First-principles data

With PBEsol, we obtain for Ni2GeSi (P21) (+1% biaxial strain in the (001) plane) a density of states N(E) averaged over approximately E_F ± 0.2 eV of 0.367 states/eV per atom, a strain energy E_s of 1.128 meV per atom and an average in-plane stress (σ_xx + σ_yy)/2 (tensile > 0) of 1.596 GPa.

Calculations on a free-standing 2D crystal of WReSe₄ (in-plane strain: +1.2%, biaxial) with r2SCAN+rVV10 yield a workfunction of 4.98 eV.

Calculations on PbGeSSe (Pm) (+1.2% biaxial strain in the (001) plane) with rev-vdW-DF2 yield a strain energy E_s of 1.893 meV per atom and an average in-plane stress (σ_xx + σ_yy)/2 (tensile > 0) of 1.066 GPa.

With PBEsol, we obtain for W₅Mo₂ (I4/mmm) a density of states N(E) averaged over approximately E_F ± 0.2 eV of 0.520 states/eV per atom.

With TPSS, we obtain for CdSO₄ (I4̄) an atomic volume of 19.0 Å^3/atom. In experiments on CdSO4 (Pmn21), the volume is 12.12 Å³/atom (diffraction).

With r²SCAN, we obtain for WMoO6 (Pmm2) (remark: doubtful: it includes the strain energy of another functional's geometry) a formation energy per atom of -2.18 eV/atom.

Calculations on Hf₂Ag (I4/mmm) (biaxial ε_∥ = +1.5%, (001) plane) with AM05 (remark: without LO-TO splitting) yield a maximum zone-center phonon frequency (no LO-TO splitting) of 163 1/cm.

Calculations on BAlNP (Pmc21) with PBEsol yield a bulk modulus of 168 GPa.

Calculations on HfTaFe₄ (P6₃mc) with LDA yield a calculated E_g of 0.00 eV.

Calculations on Ba₂ZrTiO₆ (P4/mmm) with PBEsol (remark: doubtful) yield an orientationally averaged effective hole mass (harmonic average) of 1.171 m_0.

Calculations on fluorite-type PtAl2 (Fm-3m) (+2% biaxial strain in the (001) plane) with PBE yield a density of states N(E) averaged over approximately E_F ± 0.2 eV of 0.405 states/eV per atom, a mean Fermi velocity ⟨v_F⟩ of 9.709 10⁵ m/s, a strain energy E_s of 6.223 meV per atom and an average in-plane stress (σ_xx + σ_yy)/2 (tensile > 0) of 2.949 GPa.

Calculations on Al₂PAs (P4̄m2) (P4̄m2 ordering, 67% unlike pairs) with LDA yield a calculated E_g of 1.13 eV.

Calculations on rutile (TiO₂) (biaxial ε_∥ = +1.5%, (100) plane) with PBE yield a strain energy E_s of 4.803 meV per atom and an average in-plane stress (σ_xx + σ_yy)/2 (tensile > 0) of 4.820 GPa.

Calculations on HfNbO₄ (P2₁/c) with r²SCAN (remark: doubtful) yield a density of states N(E) averaged over approximately E_F ± 0.4 eV of 0.522 states/eV per atom.

Calculations on fcc Ir (biaxial ε_∥ = +1.5%, (111) plane) with LAK yield an atomic volume of 14.9 Å^3/atom. Experimentally, unstrained Ir (Fm-3m) has a volume of 14.15 Å³/atom (diffraction).

With PBE, we obtain for Sn3SiC4 (P-43m) (-1.2% biaxial strain in the (001) plane) a lowest q = 0 optical phonon frequency ν_opt (minus sign if imaginary) of 138.1 1/cm, a ⟨ε_∞⟩ of 9.361 and a polarization-averaged long-wavelength refractive index of 3.060.

With PBE, we obtain for FeCo7 (Cmm2) (+2% uniaxial strain along [010], other dimensions held) a net spin moment of 1.72 Bohr magnetons per atom.

Calculations on HfPtS₄ (P2/m) (under biaxial strain of +1.6% in the (001) plane, other dimensions fixed) with optB88-vdW yield an orientationally averaged effective hole mass (harmonic average) of 0.606 m_0, a strain energy E_s of 3.901 meV per atom and an average in-plane stress (σ_xx + σ_yy)/2 (tensile > 0) of 1.826 GPa.

With r²SCAN, we obtain for a free-standing 2D crystal of VMoO₅ (in-plane uniaxial ε = -2%, ⊥ shortest lattice translation) an EA of 5.52 eV.

With LDA, we obtain for Ge₇C (R3) a C33 of 133.3 GPa and a C44 of 51.18 GPa.

Calculations on SbBN2 (Pmma) with rVV10 yield an atomic volume of 13.5 Å^3/atom.

With rev-vdW-DF2, we obtain for MoVTe₂Se₂ (P3m1) (biaxial ε_∥ = +0.5%, (0001) plane) a cell parameter a of 3.452 angstrom, a length of lattice vector c of 13.24 angstrom, a D_calc of 6.803 g cm⁻³, an avg. NN distance r_NN of 2.589 angstrom, a minimum distance from Mo to its nearest neighbors of 2.560 angstrom and a longest Mo–neighbour distance in the first coordination sphere of 2.728 angstrom.

With PBEsol, we obtain for PdTe2 (P-3m1) (at 6 GPa) a cell parameter a of 3.966 angstrom, a length of lattice vector c of 4.905 angstrom, a D_calc of 8.988 g cm⁻³, an avg. NN distance r_NN of 2.662 angstrom, a minimum distance from Pd to its nearest neighbors of 2.662 angstrom and a longest Pd–neighbour distance in the first coordination sphere of 2.662 angstrom. As measured, PdTe2 (Cd(OH)2 (C6) type, P-3m1) at ambient pressure has a density of 8.3 g/cm³ (single crystal, X-ray density). As measured, PdTe2 (P-3m1) at ambient pressure has a = 4.03, c = 5.12 Å.

With r²SCAN, we obtain for SiO₂ (Cmcm) (biaxial ε_∥ = +0.5%, (100) plane) an atomic volume of 18.4 Å^3/atom. As measured, unstrained SiO2 (P3221) has a volume of 12.55 Å³/atom (diffraction).

Calculations on Y2Hf3C4P (R3m) with PBEsol yield a calculated E_g of 0.00 eV.

Calculations on ZrTe₂ (P3̄m1) (biaxial ε_∥ = -2%, (0001) plane) with PBE+D3(BJ) yield an out-of-plane strain normal to (0001) of 1.025 %.

With LDA, we obtain for Sn₄SSeTe₂ (Pm) (biaxial ε_∥ = +1.6%, (001) plane) an atomic volume of 27.5 Å^3/atom.

With PET-MAD-S 1.6 (machine-learned potential), we obtain for L10 NiZn (biaxial ε_∥ = +1%, (001) plane) (remark: without LO-TO splitting) a maximum zone-center phonon frequency (no LO-TO splitting) of 264 1/cm.

Calculations on hcp Cd (P6₃/mmc) with revPBE+D3(BJ) yield an atomic volume of 21.0 Å^3/atom. When it is measured, the volume is 21.59 Å³/atom (diffraction).

With MACE-MPA-0 (machine-learned potential), we obtain for Pb2SiN4 (Imma) a formation energy per atom of 0.31 eV/atom.

Calculations on cubic BaZrO₃ (biaxial ε_∥ = +1.5%, (001) plane) with MACE-MPA-0 (machine-learned potential) (remark: without LO-TO splitting) yield a maximum zone-center phonon frequency (no LO-TO splitting) of 487 1/cm. In experiments on unstrained BaZrO3 (cubic perovskite, Pm-3m), the highest zone-centre phonon is 516 cm⁻¹ (single crystal, infrared reflectivity with Kramers-Kronig analysis).

Calculations on InGaNAs (Pm) with PBEsol yield a density of states N(E) averaged over approximately E_F ± 0.2 eV of 0.108 states/eV per atom.